Simulation summary

When O substituting for N in willemite-II Si3N4 [I-43d] (12.5% O) is calculated with DFT (PBEsol), the a-axis lattice constant is 6.491 Å, the ⟨d_NN⟩ (dopant site, 3-fold coordination) is 1.812 Å and the change in cell volume per atom is 1.596 %.

We ran DFT-LDA on SmPd2Ga2 [I4/mmm] and found that its a-axis lattice constant is 4.058 Å, its cell parameter along the c axis is 10.82 Å, its theoretical density is 9.372 g/cm³, its average nearest-neighbor distance is 2.613 Å and its closest atom–atom distance is 2.482 Å. Experimentally, it has a = 4.217, c = 10.414 Å (298 K, diffraction).

When a Te_{I} center in antimony selenoiodide [Pnma] (1-in-8 replacement) is calculated with PBE+D3(BJ), the a-axis lattice constant is 8.611 Å, the lattice constant b is 4.108 Å, the cell parameter along the c axis is 10.33 Å, the ⟨d_NN⟩ (dopant site, 2-fold coordination) is 3.020 Å and the change in cell volume per atom is -0.955 %.

When Ru substituting for Fe in FeNi2 [I4/mmm] (1 in 9) is calculated with DFT (PBE), the a-axis lattice constant is 2.520 Å, the cell parameter along the c axis is 10.66 Å, the ⟨d_NN⟩ (dopant site, 12-fold coordination) is 2.532 Å and the change in cell volume per atom is 0.800 %.

When InAs [P3m1] is calculated with DFT (PBE), the a-axis lattice constant is 4.356 Å and the cell parameter along the c axis is 7.158 Å.

When Ag11CuSn4 [Fmm2] is calculated with DFT (PBE), the a-axis lattice constant is 9.571 Å, the lattice constant b is 12.01 Å and the cell parameter along the c axis is 10.62 Å.

When an O_{N} center (next to 2 Hf and 4 Sc) in HfSc3N4 [Pm-3m] (1-in-16 replacement) is calculated with DFT (PBE), the a-axis lattice constant is 4.511 Å, the ⟨d_NN⟩ (dopant site, 6-fold coordination) is 2.305 Å and the change in cell volume per atom is -0.069 %.

When bismuth chromite [R32] is calculated with DFT (PBE), the a-axis lattice constant is 5.654 Å and the cell parameter along the c axis is 14.30 Å.